Simulation summary

HSE predicts that a Ba$_{2}$SnTe$_{3}$(11$\bar{2}$0) slab (P$\bar{3}$m1, #164) (film thickness 7.1 Å) has a calculated minimum direct band gap of 1.018 eV.
HSE predicts that an ordered CaSe$_{0.8}$Te$_{0.2}$(001) slab (I4/m, #87) (film thickness 6.0 Å) has a calculated minimum direct band gap of 3.304 eV.
HSE predicts that a ScSH(11$\bar{2}$0) slab (P$\bar{6}$m2, #187) (film thickness 8.7 Å) has a calculated minimum direct band gap of 2.420 eV.
rev-vdW-DF2 predicts that a SrGaBi(010) slab (Pnma, #62) (film thickness 9.7 Å) (remark: doubtful: the gap is so narrow that the bands may be crossed or inverted) has a calculated minimum direct band gap of 0.135 eV.
HISS gives an α-dimagnesium tricarbide(001) slab (film thickness 7.4 Å) a calculated minimum direct band gap of 2.091 eV.
HISS+SOC predicts that a BeZnSn$_{2}$As$_{4}$(100) slab (I$\bar{4}$, #82) (film thickness 14.3 Å) has a calculated minimum direct band gap of 1.761 eV.
r2SCAN+D3(BJ) gives a sheet of CdCl2-type CdBr2 (R-3m) (1 layer) a calculated minimum direct band gap of 3.963 eV. In the lab, bulk CdBr2 (R-3m) shows a band gap of 4.5 eV.
mBEEF gives a LiBaBi(11$\bar{2}$0) slab (P6$_{3}$/mmc, #194) (film thickness 7.5 Å) a calculated minimum direct band gap of 0.260 eV.
HSE predicts that the (010) surface of K4ThO4 (C2/m) (5.6 Å film) has a calculated minimum direct band gap of 1.593 eV.
r2SCAN+rVV10 predicts that a ScGaO$_{3}$(10$\bar{1}$0) slab (P6$_{3}$/mmc, #194) (film thickness 8.6 Å) has a calculated minimum direct band gap of 2.414 eV.
HSE predicts that a RbSb(001) slab (P2$_{1}$2$_{1}$2$_{1}$, #19) (film thickness 12.7 Å) has a calculated minimum direct band gap of 1.328 eV. As measured, bulk RbSb (P212121) has a band gap of 0.88 eV.
optB88-vdW predicts that LiSnBr$_{3}$ (P2$_{1}$/m, #11) has a calculated minimum direct band gap of 2.759 eV.
HSE predicts that a LuSeO$_{3}$F(010) slab (P2$_{1}$/m, #11) (film thickness 13.8 Å) has a calculated minimum direct band gap of 5.436 eV.
HISS gives a K$_{3}$BAs$_{2}$(110) slab (C2/c, #15) (film thickness 12.6 Å) a calculated minimum direct band gap of 2.102 eV.
HISS+SOC predicts that the (001) surface plane of LaAs$_{2}$ (lanthanum diarsenide) (P2$_{1}$/c, #14) (film thickness 15.2 Å) has a calculated minimum direct band gap of 0.991 eV.
WC predicts that a tetragonal hafnium(IV) oxide(100) slab (film thickness 3.6 Å) (remark: doubtful: the cells may differ in a second way, such as a distortion that only some of them made, so their differences needn't come from the stated change) has a calculated minimum direct band gap of 3.963 eV. In the lab, bulk HfO2 (monoclinic, P21/c) shows a smallest direct gap of 5.61 eV (powder, 300 K, diffuse reflectance).
DFT-LDA gives ordered Ga$_{0.4}$Al$_{0.6}$As$_{0.6}$Sb$_{0.4}$ (Imm2, #44) a calculated minimum direct band gap of 0.645 eV.
HISS gives a BiSb$_{3}$Te$_{6}$(010) slab (P2$_{1}$/m, #11) (film thickness 8.5 Å) a calculated minimum direct band gap of 1.142 eV. Experiment gives bulk BiSb3Te6 (alloy, R-3m) a band gap of 0.17 eV (FTIR absorption edge).
HSE predicts that the (001) surface of Ca2SiO4 (C2/c) (14.9 Å film) has a calculated minimum direct band gap of 5.555 eV.
HSE predicts that the (010) surface plane of Al$_{2}$Te$_{3}$ (dialuminum tritelluride) (Cc, #9) (film thickness 12.7 Å) has a calculated minimum direct band gap of 2.071 eV. As measured, bulk Al2Te3 (hexagonal, P63mc) has a band gap of 2.2 eV.
HISS gives an ordered Sn$_{0.5}$Ge$_{0.5}$Te(010) slab (Cm, #8) (film thickness 8.6 Å) a calculated minimum direct band gap of 1.013 eV.
GGA-PBEsol predicts that a Ga$_{3}$BN$_{2}$P$_{2}$(11$\bar{2}$0) slab (P3m1, #156) (film thickness 8.3 Å) has a calculated minimum direct band gap of 0.704 eV.
HSE06+D3 gives SiTe (silicon monotelluride) (C2, #5) a calculated minimum direct band gap of 1.155 eV.
HSE predicts that a LuSF(11$\bar{2}$0) slab (R$\bar{3}$m, #166) (film thickness 3.9 Å) has a calculated minimum direct band gap of 4.289 eV.
HSE gives a ScAgSe$_{2}$(100) slab (P2$_{1}$2$_{1}$2$_{1}$, #19) (film thickness 4.0 Å) a calculated minimum direct band gap of 2.945 eV.
HISS gives an ordered Sr$_{0.8}$Ca$_{0.2}$O(110) slab (I4/m, #87) (film thickness 11.3 Å) a calculated minimum direct band gap of 3.874 eV.
GGA-PBEsol gives a double perovskite Sr$_{2}$LuNbO$_{6}$(010) slab (film thickness 5.8 Å) a calculated minimum direct band gap of 3.134 eV.
r²SCAN predicts that the (100) surface of RuIr2Cu2Al4 (I-4m2) (4.0 Å film) (remark: doubtful: the gap is so narrow that the bands may be crossed or inverted) has a calculated minimum direct band gap of 0.203 eV.
HISS predicts that the (010) surface plane of Cu$_{2}$GeS$_{3}$ (copper germanium sulphide) (Cmc2$_{1}$, #36) (film thickness 9.6 Å) has a calculated minimum direct band gap of 2.379 eV. In the lab, bulk Cu2GeS3 (Cc) shows a band gap of 1.59 eV (exciton photoluminescence).
HSE06+D3(BJ) gives Zr$_{2}$TiS$_{4}$Se$_{2}$ (Cm, #8) a calculated minimum direct band gap of 1.260 eV and a hole eff. mass (directional harmonic avg.) of 0.331 mₑ.
HSE gives the (100) surface plane of BaZnOS (barium zinc oxysulfide) (Pca2$_{1}$, #29) (film thickness 15.6 Å) a calculated minimum direct band gap of 3.124 eV.
r2SCAN+D3(BJ) gives a two-dimensional structure of Bi$_{2}$SSeI$_{2}$ (Pm, #6) (3-layer) a calculated minimum direct band gap of 1.951 eV.